Calculated properties

compound, space group, system, functional, remark, result, observed
CsInBiH, P3m1, -, vdW-DF-cx, doubtful: the gap is so narrow that the bands may be crossed or inverted, theoretical smallest direct gap 0.019 eV, -
Li3AgF6, No. 146, -, LDA, "doubtful: a missing or small moment may come from starting with too little spin, or none", density of states within about 0.2 eV of the Fermi level 1.019 states/eV per atom, -
Ti2SiGeO8, I-4m2, -, TPSS, -, hole mass (harmonic mean over directions) 2.221 m_e; median energy of the optical transitions 5.614 eV, -
Sr2UP2O10, No. 12, -, GGA-PBEsol, -, theoretical band gap 2.31 eV, -
PbCd2Te3, C2/c, -, LDA, -, density of states within about 0.4 eV of the Fermi level 0.236 states/eV per atom, -
ReCo2Si, No. 225, lattice parameters set to MnCo2Si values, LDA, -, magnetic moment 0.04 μB per atom, -
NiAuAg3In, No. 187, lattice parameters set to NiAuCu3In values, WC, -, theoretical band gap 0.00 eV, -
Mg2Cu3Si-type Mn2Co3Ge, -, -, GGA-PBEsol, -, density of states within about 0.4 eV of the Fermi level 1.166 states/eV per atom; spin polarisation near the Fermi level -35.20 %; largest spin moment on one atom 3.321 μB, -
TiMo2Si3Ge3, C2, -1.2% uniaxial strain along [010], r²SCAN, -, lattice constant a 4.795 Å; lattice constant b 8.138 Å; lattice constant c 6.576 Å; density 7.013 g/cm³; mean distance to the nearest neighbour 2.566 Å; shortest distance from Si to its first shell of neighbours 2.556 Å, -
CsBe4As3, No. 123, -, mTASK, -, hole mass (harmonic mean over directions) 0.337 m_e, -
SnSc2Se2Te2, No. 1, -, r²SCAN, -, energy relative to the Imm2 order 9.916 meV/atom, -
hexagonal LiO, P63/mmc, -, CAM-B3LYP, -, theoretical smallest direct gap 8.046 eV, "optical gap 3.0 eV (powder, 295 K, UV/Vis diffuse reflectance)"
In5N2As2Sb, R3m, -1% uniaxial strain along [0001], PET-MAD-S 1.6 (machine-learned potential), -, volume 23.8 Å³ per atom, -
HfTiAl, P63/mmc, -, LDA, -, density of states within about 0.2 eV of the Fermi level 1.100 states/eV per atom, -
FePtPdCu, I-4m2, -, GGA-PBEsol, -, density of states within about 0.2 eV of the Fermi level 0.471 states/eV per atom; mean Fermi velocity 4.928 10⁵ m/s; spin polarisation near the Fermi level -35.94 %; largest spin moment on one atom 3.126 μB; magnetocrystalline anisotropy per volume (positive for an easy axis) -0.942 MJ/m³; orbital moment of the most magnetic element 0.081 μB, -
YCu4Al2, I4/mmm, -1.2% biaxial strain in the (001) plane, r²SCAN, -, volume 14.5 Å³ per atom, -
TaMnRh6, No. 123, -, SevenNet-l3i5 (machine-learned potential), -, lowest optical phonon at the zone centre (negative if imaginary) 50.12 cm⁻¹, -
AgSnBi, No. 215, -, LAK, -, density of states within about 0.4 eV of the Fermi level 0.550 states/eV per atom, -
Ca3ScNSb2, Immm, +0.5% uniaxial strain along [010], HSE, -, theoretical band gap 0.42 eV, -
Ba3FeSn2O9, No. 164, under uniaxial strain of -0.8% in the [11-20] direction, GGA-PBEsol, -, "density of states within about 0.4 eV of the Fermi level 0.172 states/eV per atom; spin polarisation near the Fermi level 5.99 %; largest spin moment on one atom 3.160 μB; energy relative to the unstrained cell 0.593 meV/atom; uniaxial stress, positive in tension -1.610 GPa", -
Cs2MoI3Br3, No. 164, -, LDA+SOC, -, "density of states within about 0.4 eV of the Fermi level 0.460 states/eV per atom; largest spin moment on one atom 1.732 μB; largest orbital moment on one atom, in size 0.159 μB", -
CsKIn2Pb2, No. 99, -, LDA (VWN), -, theoretical band gap 0.00 eV, -
ScIn2Al2N5, No. 160, -, PET-OMat-S (machine-learned potential), -, lowest optical phonon at the zone centre (negative if imaginary) 59.46 cm⁻¹, -
BaPbHgO2Br2, No. 8, -, r²SCAN, -, shear modulus (Hill average) 14.89 GPa; Young's modulus (Hill average) 38.91 GPa; Poisson's ratio (Hill average) 0.307; longitudinal speed of sound in a polycrystal 2.778 km/s; transverse speed of sound in a polycrystal 1.467 km/s, -
Ir3Pt2Al5, P4/mmm, +2% biaxial strain in the (001) plane, OFR2, -, theoretical band gap 0.00 eV, -
GaAlB2As4, P1, -, PET-OMat-S (machine-learned potential), -, shear modulus (Hill average) 54.87 GPa; Young's modulus (Hill average) 135.8 GPa; highest zone-centre vibration of the computed cell 614.8 cm⁻¹; energy relative to the Amm2 order 16.44 meV/atom; Poisson's ratio (Hill average) 0.237; Vickers hardness (empirical estimate) 8.285 GPa, -
Zr4TiMg5, P4/mmm, +2% biaxial strain in the (001) plane, r²SCAN, -, lattice constant a 3.551 Å; lattice constant c 17.01 Å; density 4.136 g/cm³; mean distance to the nearest neighbour 3.021 Å; shortest distance from Ti to its first shell of neighbours 2.953 Å; longest distance from Ti to its first shell of neighbours 2.953 Å, -
Fe2PtAl3, No. 123, -, PBEsol+DMFT, -, largest lasting moment of a d shell in the paramagnet 0.338 μB; largest instantaneous moment of a d shell 1.635 μB; mass enhancement of the quasiparticles 1.439, -
Cu2SiTe3, Cm, -, optB88-vdW, -, density of states within about 0.4 eV of the Fermi level 0.342 states/eV per atom, -
C8H32N4O16P4, No. 82, 1 GPa, HSE06+D3(BJ), doubtful, hole mass (harmonic mean over directions) 9.072 m_e, -
Pb5SnSe6, No. 164, "under biaxial strain of +3% in the (11-20) plane, other dimensions fixed", HSE, doubtful: two programs disagree under PBEsol, energy relative to the unstrained cell 18.82 meV/atom, -
MgMn2Hg2Te5, No. 8, (010)-layered antiferromagnetic order, GGA-PBEsol, -, magnetic moment 0.00 μB per atom, -